First-principles data

Task: estimate the optB88-vdW result for WS2 in P6_3/mmc, #194 (+1.2% biaxial strain in the (0001) plane).
Answer: lowest ω_opt(Γ) (< 0 if imaginary) 26.35 cm-1

Q: What does PET-OMat-S (machine-learned potential) give for SnGe5N8 in R-3m, #166?
A: The heat of formation is 0.08 eV atom⁻¹.

Task: estimate the GLLB-SC result for MgZnO2 in P3m1 (+1.5% biaxial strain in the (11-20) plane).
Answer: theoretical Eg^dir 3.749 eV
Measurements on MgZnO2 (alloy, P63mc) find a band gap of 4.5 eV (film).

Q: What does PBE give for KNbO3 in P4mm, #99 (-0.8% biaxial strain in the (001) plane) (remark: without LO-TO splitting)?
A: The top zone-centre optical mode is 675 cm-1.
As measured, unstrained KNbO3 (orthorhombic perovskite, Amm2) has a highest zone-centre phonon of 600 cm⁻¹ (ceramic, 300 K, Raman).

Task: estimate the PBEsol result for La3FeAl2O9 in P4/mmm, #123 (remark: doubtful).
Answer: magnetization M 0.17 μ_B/atom

Q: What does optB88-vdW give for cubic HfB?
A: The c44 is 57.65 GPa, the Poisson's ratio (Hill) is 0.279, the speed of sound (longitudinal, polycrystalline) is 5.147 km/s, the transverse wave speed cT in a polycrystalline solid is 2.850 km/s and the Debye temperature ΘD from the average sound velocity is 390.9 K.

Q: What does PET-OMAD-S (machine-learned potential) give for Li3In2CoO6 in C2/m (remark: without LO-TO splitting)?
A: The top zone-centre optical mode is 529 cm-1.

Q: What does PBEsol give for wurtzite SiGe in P6_3mc, #186?
A: The harmonic mean of the directional hole effective masses is 0.171 m₀, the GH is 57.24 GPa, the aggregate Young's modulus Y (VRH) is 139.1 GPa, the c11 is 167.8 GPa and the c12 is 45.42 GPa.

Q: What does PBEsol give for In4As3P in P-43m, #215?
A: The V/N is 27.5 Å^3/atom.

Q: What does PET-MAD-S 1.6 (machine-learned potential) give for InGaO3 in Cm, #8 (-2.4% biaxial strain in the (010) plane)?
A: The V/N is 11.8 Å^3/atom.
Measurements on unstrained InGaO3 (P63/mmc) find a volume of 11.42 Å³/atom (diffraction).

Q: What does LDA give for SrMn2As2 in P-3m1, #164 (no spin)?
A: The V/N is 18.1 Å^3/atom.

Q: What does r2SCAN+rVV10 give for TaWN2 in Cm, #8 (+1.6% biaxial strain in the (001) plane)?
A: The electronic density of states near the Fermi level (within about 0.4 eV) is 0.407 states/eV per atom.

Q: What does r2SCAN give for W2Mo3N5 in P-6m2, #187 (+1.6% biaxial strain in the (0001) plane)?
A: The theoretical band gap is 0.00 eV.

Task: estimate the r2SCAN result for TiTaC2 in Pmmn, #59 (+1.6% uniaxial strain along [100]).
Answer: cell length a 3.162 Å, b-axis lattice constant 4.397 Å, c 6.187 Å, D_calc 9.762 g cm⁻³, ⟨dNN⟩ 2.195 Å and shortest Ta nearest-neighbour distance 2.198 Å

Q: What does HSE06 give for NiBr2 in P-3m1 (at 3 GPa)?
A: The magnetization M is 0.67 μ_B/atom.

Task: estimate the MACE-MPA-0 (machine-learned potential) result for Mo2CoNiP2 in P-62m, #189 (+0.5% biaxial strain in the (0001) plane).
Answer: E(ε) − E(0) 0.613 meV/atom and half-trace of the in-plane stress tensor (compression negative) 1.639 GPa

Task: estimate the WC result for Mg2HfSnO6 in P4/mmm, #123 (remark: doubtful).
Answer: harmonic mean of the directional hole effective masses 1.651 m₀

Q: What does PBEsol give for SnSrTi2O6 in Fm-3m?
A: The conduction-band effective mass is 0.58 m₀.

Q: What does PBE give for ScNbFe4 in P-6m2 (at 7.5 GPa)?
A: The ΔV/V is -4.482 %.

Q: What does PBEsol give for Fe2GeS2Se in Pc, #7 (-2.4% uniaxial strain along [001], other dimensions held) (remark: doubtful: the result may have an error that comes from the set-up or the analysis)?
A: The conduction-band effective mass is 1.34 m₀.

Q: What does LDA give for Pb2ZrSnO6 in I4/m, #87 (at 4 GPa)?
A: The V/N is 13.2 Å^3/atom.

Q: What does PBE give for Li8CoO6 in P63cm (+2% uniaxial strain along [0001], other dimensions held) (remark: doubtful)?
A: The magnetization M is 0.07 μ_B/atom.

Q: What does PBEsol give for a sheet of In2BiSbSe3Te3 (remark: doubtful)?
A: The electron affinity χ is 5.10 eV.

Task: estimate the GFN1-xTB (tight binding) result for Si3Ge5 in P-43m, #215 (+0.5% biaxial strain in the (001) plane).
Answer: V/N 23.5 Å^3/atom

Q: What does PET-MAD-S 1.6 (machine-learned potential) give for LiCNS in P6_3mc, #186?
A: The bulk elastic modulus is 17 GPa.

Q: What does GFN1-xTB (tight binding) give for InGa3Al2P2As4 in P1, #1 (-2% uniaxial strain along [100])?
A: The V/N is 22.8 Å^3/atom.

Q: What does PBEsol give for FeCoB in Fmmm, #69?
A: The electronic density of states near the Fermi level (within about 0.2 eV) is 0.781 states/eV per atom, the spin polarisation of the electronic states near the Fermi level is -23.23 % and the largest atomic spin magnetic moment is 1.912 μ_B.

Task: estimate the r2SCAN result for Ag.
Answer: Fermi-surface average of vF 14.67 10⁵ m/s, GH 28.72 GPa, aggregate Young's modulus Y (VRH) 78.86 GPa, c11 123.5 GPa, c12 93.24 GPa and c44 44.06 GPa
In the lab, it shows a shear modulus of 29 GPa (polycrystal, cast block, average over directions, torsion), a Young's modulus of 82.7 GPa (isotropic), a C11 of 124 GPa (single crystal, 300 K), a C12 of 93.4 GPa (A1, single crystal, 298 K, adiabatic) and a C44 of 45.5 GPa (fcc, single crystal).

Task: estimate the PBE+U result for Li2GdIn4 in Pnma.
Answer: heat of formation -0.32 eV atom⁻¹

Task: estimate the r2SCAN result for HfRhSi in P-62m.
Answer: electronic density of states near the Fermi level (within about 0.2 eV) 0.525 states/eV per atom

Q: What does r2SCAN give for As4SeS in Pc, #7?
A: The theoretical band gap is 0.00 eV.

Q: What does LDA give for cubic Laves phase LaAl2?
A: The V/N is 21.4 Å^3/atom.